Calculated properties

We ran DFT-r2SCAN on Al3NiRh (space group P3m1) and found that its crystallographic density D_x is 5.563 g cm⁻³, its average nearest-neighbor distance is 2.474 angstrom, its unit cell dimension a is 4.082 angstrom, its unit-cell parameter c is 5.017 angstrom and its average of the 11 shortest interatomic distances from the Rh site is 2.600 angstrom.
We ran DFT-r2SCAN on BaMoBiO6 (space group P312, no. 149) and found that its crystallographic density D_x is 5.959 g cm⁻³, its average nearest-neighbor distance is 2.055 angstrom, its unit cell dimension a is 5.591 angstrom, its unit-cell parameter c is 5.541 angstrom and its average of the 6 shortest interatomic distances from the Bi site is 2.193 angstrom.
We ran DFT-r2SCAN on TaV2Cr4Mo (space group Pmmm, no. 47) and found that its crystallographic density D_x is 9.285 g cm⁻³, its average nearest-neighbor distance is 2.552 angstrom, its unit cell dimension a is 4.165 angstrom, its b lattice parameter is 4.226 angstrom, its unit-cell parameter c is 5.962 angstrom and its average of the 8 shortest interatomic distances from the V site is 2.574 angstrom.
We ran DFT-r2SCAN on Nb8CuNi3Pt12 (space group R-3m, no. 166) and found that its crystallographic density D_x is 14.76 g cm⁻³, its average nearest-neighbor distance is 2.617 angstrom, its unit cell dimension a is 10.44 angstrom, its unit-cell parameter c is 11.87 angstrom and its mean first-shell distance at the Pt site is 2.704 angstrom.
When GdNiGa4Ge2 (space group R-3m, no. 166) is calculated with DFT-PBEsol, the crystallographic density D_x is 7.253 g cm⁻³, the average nearest-neighbor distance is 2.513 angstrom, the unit cell dimension a is 4.066 angstrom, the unit-cell parameter c is 30.71 angstrom and the mean first-shell distance at the Ga site is 2.639 angstrom.
We ran r2SCAN+D3(BJ) on SrSb2O4 (space group R-3m, no. 166) and found that its crystallographic density D_x is 5.193 g cm⁻³, its average nearest-neighbor distance is 2.084 angstrom, its unit cell dimension a is 3.842 angstrom, its unit-cell parameter c is 29.66 angstrom and its mean first-shell distance at the Sb site is 1.908 angstrom.
We ran DFT-HSE06 on CsRbHgTe (space group P4/nmm) and found that its crystallographic density D_x is 5.168 g cm⁻³ and its average nearest-neighbor distance is 3.788 angstrom.
When ZrSn3Se8 (space group P-3m1) is calculated with r2SCAN+D3(BJ), the crystallographic density D_x is 5.697 g cm⁻³, the average nearest-neighbor distance is 2.707 angstrom, the unit cell dimension a is 7.647 angstrom, the unit-cell parameter c is 6.211 angstrom and the average of the 6 shortest interatomic distances from the Zr site is 2.712 angstrom.
We ran DFT-r2SCAN on Mn4C2PSe (space group P-6m2, no. 187) and found that its crystallographic density D_x is 6.343 g cm⁻³, its average nearest-neighbor distance is 2.174 angstrom, its unit cell dimension a is 3.117 angstrom, its unit-cell parameter c is 11.00 angstrom and its average of the 3 shortest interatomic distances from the Mn site is 2.070 angstrom.
When AlInGa2PSb3 (space group P1, no. 1) (ordered P1 structure with 83% unlike-atom pairs) is calculated with DFT-PBEsol, the crystallographic density D_x is 5.047 g cm⁻³, the average nearest-neighbor distance is 2.539 angstrom, the unit cell dimension a is 8.577 angstrom, the b lattice parameter is 8.592 angstrom and the unit-cell parameter c is 11.32 angstrom.
When Au3CoIn2 (space group P3m1) is calculated with DFT-PBEsol, the crystallographic density D_x is 13.76 g cm⁻³, the average nearest-neighbor distance is 2.742 angstrom, the unit cell dimension a is 3.088 angstrom, the unit-cell parameter c is 12.85 angstrom and the average of the 6 shortest interatomic distances from the Co site is 2.624 angstrom.
We ran DFT-r2SCAN on Ba6NiAu (space group P-31c, no. 163) and found that its crystallographic density D_x is 4.392 g cm⁻³, its average nearest-neighbor distance is 3.139 angstrom, its unit cell dimension a is 7.894 angstrom, its unit-cell parameter c is 15.12 angstrom and its average of the 6 shortest interatomic distances from the Au site is 3.290 angstrom.
We ran DFT-PBEsol on PtNi7 (space group P-6m2, no. 187) and found that its crystallographic density D_x is 11.33 g cm⁻³, its average nearest-neighbor distance is 2.475 angstrom, its unit cell dimension a is 5.003 angstrom, its unit-cell parameter c is 4.095 angstrom and its average of the 12 shortest interatomic distances from the Pt site is 2.514 angstrom.
When RhPtNiGa (space group F-43m, no. 216) (+1.5% isotropic strain within the (110) plane) is calculated with DFT-PBEsol, the crystallographic density D_x is 13.26 g cm⁻³, the average nearest-neighbor distance is 2.561 angstrom, the minimum distance from Rh to its nearest neighbors is 2.558 angstrom, the distance from rhodium to the furthest atom in its first coordination sphere is 2.620 angstrom and the out-of-plane strain ε_⊥ for the (110) orientation is -1.425 %.
We ran rVV10 on C22H25Br2NO2S2Sn (space group P-1, no. 2) and found that its crystallographic density D_x is 1.808 g cm⁻³, its average nearest-neighbor distance is 1.223 angstrom, its unit cell dimension a is 9.117 angstrom, its b lattice parameter is 9.172 angstrom, its unit-cell parameter c is 15.99 angstrom and its average of the 4 shortest interatomic distances from the Sn site is 2.165 angstrom.
When Ba4O2TeSe (space group Amm2, no. 38) is calculated with DFT-r2SCAN, the crystallographic density D_x is 5.107 g cm⁻³, the average nearest-neighbor distance is 2.786 angstrom, the unit cell dimension a is 7.534 angstrom, the b lattice parameter is 4.455 angstrom, the unit-cell parameter c is 15.26 angstrom and the average of the 2 shortest interatomic distances from the Ba site is 2.561 angstrom.
We ran DFT-r2SCAN on In3HfRh8 (space group P3m1) and found that its crystallographic density D_x is 11.46 g cm⁻³, its average nearest-neighbor distance is 2.696 angstrom, its unit cell dimension a is 5.196 angstrom, its unit-cell parameter c is 8.342 angstrom and its average of the 16 shortest interatomic distances from the In site is 3.062 angstrom.
When Ni2CoSn (space group F-43m) is calculated with DFT-PBEsol, the crystallographic density D_x is 9.836 g cm⁻³, the average nearest-neighbor distance is 2.529 angstrom, the unit cell dimension a is 5.840 angstrom and the average of the 8 shortest interatomic distances from the Ni site is 2.529 angstrom.
We ran DFT-r2SCAN on Sr5PbS6 (space group P-31m, no. 162) and found that its crystallographic density D_x is 4.170 g cm⁻³, its average nearest-neighbor distance is 3.029 angstrom, its unit cell dimension a is 7.253 angstrom, its unit-cell parameter c is 7.322 angstrom and its average of the 6 shortest interatomic distances from the S site is 3.033 angstrom.
We ran DFT-r2SCAN on W3VMn8 (space group P3m1) and found that its crystallographic density D_x is 12.01 g cm⁻³, its average nearest-neighbor distance is 2.423 angstrom, its unit cell dimension a is 4.666 angstrom, its unit-cell parameter c is 7.640 angstrom and its average of the 16 shortest interatomic distances from the V site is 2.756 angstrom.
When Fe9Se8 (space group Fm-3m, no. 225) is calculated with DFT-PBEsol (remark: doubtful), the crystallographic density D_x is 6.805 g cm⁻³, the average nearest-neighbor distance is 2.352 angstrom, the unit cell dimension a is 10.35 angstrom and the mean first-shell distance at the Fe site is 2.385 angstrom.
We ran HSE06+D3 on CS2 (space group Pnma, no. 62) and found that its crystallographic density D_x is 1.417 g cm⁻³, its average nearest-neighbor distance is 1.542 angstrom, its unit cell dimension a is 8.958 angstrom, its b lattice parameter is 6.862 angstrom, its unit-cell parameter c is 5.807 angstrom and its mean first-shell distance at the S site is 1.542 angstrom. As measured, CS2 (Cmce) has a density of 1.554 g/cm³.
When V2MoC2 (space group Cmc21, no. 36) is calculated with DFT-r2SCAN, the crystallographic density D_x is 7.164 g cm⁻³, the average nearest-neighbor distance is 2.032 angstrom, the unit cell dimension a is 2.981 angstrom, the b lattice parameter is 9.591 angstrom, the unit-cell parameter c is 7.194 angstrom and the average of the 4 shortest interatomic distances from the Mo site is 2.207 angstrom.
When HfO2 (space group Pbca) is calculated with DFT-r2SCAN, the crystallographic density D_x is 9.045 g cm⁻³, the average nearest-neighbor distance is 2.038 angstrom, the unit cell dimension a is 5.504 angstrom, the b lattice parameter is 9.808 angstrom, the unit-cell parameter c is 5.727 angstrom and the average of the 6 shortest interatomic distances from the Hf site is 2.078 angstrom. In the lab, it shows a = 5.06, b = 10.017, c = 5.228 Å (diffraction, on the paper's own axes). In the lab, HfO2 (tetragonal, P42/nmc) shows a density of 10.1 g/cm³.